Computed values

Calculations on LaSi (lanthanum silicide) [#63] with r²SCAN yield a volume per atom of 25.8 Å3/atom. As measured, LaSi (Pnma) has a volume of 25.16 Å³/atom (diffraction).
With vdW-DF-cx, we obtain for Pb4Bi2Se (lead bismuth selenide) [#166] a volume per atom of 32.2 Å3/atom.
With r²SCAN, we obtain for LiRh [Pm-3m] a volume per atom of 12.0 Å3/atom.
With r²SCAN, we obtain for Co2FeO6 (cobalt iron oxide) [#12] a volume per atom of 9.0 Å3/atom.
With r²SCAN+rVV10, we obtain for Y2NiSb2 (yttrium nickel antimonide) [#115] a volume per atom of 24.4 Å3/atom.
With r²SCAN+rVV10, we obtain for GeS2 [#72] a volume per atom of 25.7 Å3/atom. When GeS2 (I-42d) is measured, the volume is 22.88 Å³/atom (diffraction).
With r²SCAN, we obtain for Lu6WO12 [R-3] a volume per atom of 12.8 Å3/atom.
Calculations on CrGeTe3 [#148] with r²SCAN+rVV10 yield a volume per atom of 28.3 Å3/atom. As measured, it has a volume of 27.36 Å³/atom (270 K, diffraction).
Calculations on ZrIn3SiTe [#129] with r²SCAN yield a volume per atom of 24.4 Å3/atom.
With r²SCAN, we obtain for SrLa2Ga2O7 [I4/mmm] a volume per atom of 12.8 Å3/atom.
Calculations on LiBa2(BO3)F2 [#113] with r²SCAN yield a volume per atom of 14.0 Å3/atom.
Calculations on Ba4Hg intermetallic [#71] with r²SCAN+rVV10 yield a volume per atom of 52.0 Å3/atom.
With r²SCAN, we obtain for Tc2AlSi2 [I4/mmm] a volume per atom of 13.2 Å3/atom.
Calculations on ZrPdIn intermetallic [#189] with r²SCAN+rVV10 yield a volume per atom of 19.2 Å3/atom.
With r²SCAN+rVV10, we obtain for LuScSb [P4/nmm] a volume per atom of 24.2 Å3/atom.
With r²SCAN, we obtain for CrSeI [#131] a volume per atom of 26.7 Å3/atom.
With r²SCAN+rVV10, we obtain for Hg3PClF5 [#8] a volume per atom of 17.7 Å3/atom.
Calculations on LaAu2Cd2 intermetallic [#139] with r²SCAN yield a volume per atom of 23.5 Å3/atom.
With r²SCAN, we obtain for Ir3PtB (iridium platinum boride) [#156] a volume per atom of 13.0 Å3/atom.
Calculations on Ir4HgP12 (iridium mercury phosphide) [#204] with r²SCAN yield a volume per atom of 15.7 Å3/atom.
Calculations on MnFeAs (manganese iron arsenide) [#216] with GGA-PBE yield a volume per atom of 13.9 Å3/atom. When MnFeAs (P4/nmm) is measured, the volume is 14.00 Å³/atom (diffraction).
With r²SCAN+rVV10, we obtain for BaTi2O5 (barium titanium oxide) [#12] a volume per atom of 12.6 Å3/atom. In the lab, it shows a volume of 12.68 Å³/atom (diffraction).
With r²SCAN+rVV10, we obtain for TlFeSe2 [Fdd2] a volume per atom of 27.5 Å3/atom. Experimentally, TlFeSe2 (C2/m) has a volume of 25.75 Å³/atom (diffraction).
With r²SCAN, we obtain for TaP (tantalum phosphide) [#225] (without spin polarization) a volume per atom of 16.0 Å3/atom.
With r²SCAN, we obtain for LiPSe2 [#9] a volume per atom of 21.9 Å3/atom.
Calculations on Mg3CuZn5 intermetallic [#164] with r²SCAN yield a volume per atom of 15.6 Å3/atom.
With GGA-PBEsol, we obtain for CsRuHgAs (cesium ruthenium mercury arsenide) [#129] a volume per atom of 27.2 Å3/atom.
With r²SCAN, we obtain for Th3ScPb3Bi intermetallic [#221] a volume per atom of 32.9 Å3/atom.
With GGA-PBEsol, we obtain for CaCuSb2 (calcium copper antimonide) [#129] a volume per atom of 22.9 Å3/atom.
Calculations on RbBiCl2F2 [P21/m] with r²SCAN+rVV10 yield a volume per atom of 25.7 Å3/atom.
Calculations on AcPdGe [P-6m2] with r²SCAN yield a volume per atom of 24.9 Å3/atom.
Calculations on AgBiS2 (silver bismuth sulfide) [#129] with r²SCAN yield a volume per atom of 24.7 Å3/atom. Experimentally, AgBiS2 (P-3m1) has a volume of 22.79 Å³/atom (diffraction).